DFT results

Task: estimate the PBE+D3 result for Te2Se7 (space group P1) (under 0.5 GPa pressure).
Answer: calculated minimum direct energy gap 0.187 eV

Task: estimate the PBE+U result for KFeSi3O8 (space group P-1).
Answer: maximum spin magnetic moment on a single atom 4.280 Bohr magnetons

Task: estimate the DFT (PBE) result for GeSi5N8 (space group I-4) (under biaxial strain of +1.6% in the (001) plane).
Answer: mean in-plane stress (negative in compression) 5.540 GPa

Task: estimate the WC result for Zn5Se4Te (space group I-4m2).
Answer: calculated minimum direct energy gap 0.748 eV

Q: What does DFT (PBE) give for Ga3P2As (space group Cm) (ordered variant in Imm2)?
A: The energy relative to the Cm ordering is -1.851 meV per atom.

Q: What does DFT (PBEsol) give for Ba2YNbO6 (space group Fm-3m) (+0.75% biaxial strain in the (001) plane) (remark: doubtful)?
A: The hole conductivity effective mass (directional harmonic mean) is 1.421 m_e.

Task: estimate the DFT (LDA) result for NiPS3 (space group C2/m) (under biaxial strain of +0.5% in the (001) plane).
Answer: maximum spin magnetic moment on a single atom 0.960 Bohr magnetons
Experiment gives unstrained NiPS3 (monoclinic layered honeycomb, C2/m) an ordered moment of 1.05 μB (for Ni, quoted from earlier experiment).

Q: What does DFT (PBE) give for Ni2CoPtGe2Si2 (space group Pm) (under biaxial strain of -1.5% in the (010) plane)?
A: The volume per atom is 13.5 A^3/atom.

Task: estimate the PET-OMat-S (machine-learned potential) result for TiCuLa2O6 (space group P4/mmm) (under 6 GPa pressure).
Answer: volume per atom 11.8 A^3/atom

Q: What does SevenNet-l3i5+D3(BJ) (machine-learned potential) give for InScN2 (space group P4/mmm) (-2% strain applied along the [110] axis)?
A: The volume per atom is 11.9 A^3/atom.

Q: What does DFT (PBE) give for a 2D slab of NbSe2 (remark: doubtful: it includes the strain energy of another functional's geometry)?
A: The formation enthalpy is -0.85 eV/atom.

Q: What does PET-MAD-S 1.6+D3(BJ) (machine-learned potential) give for GeO2 (space group I41/amd)?
A: The volume per atom is 10.2 A^3/atom.
Measurements on GeO2 (P42/mnm) find a volume of 9.20 Å³/atom (diffraction).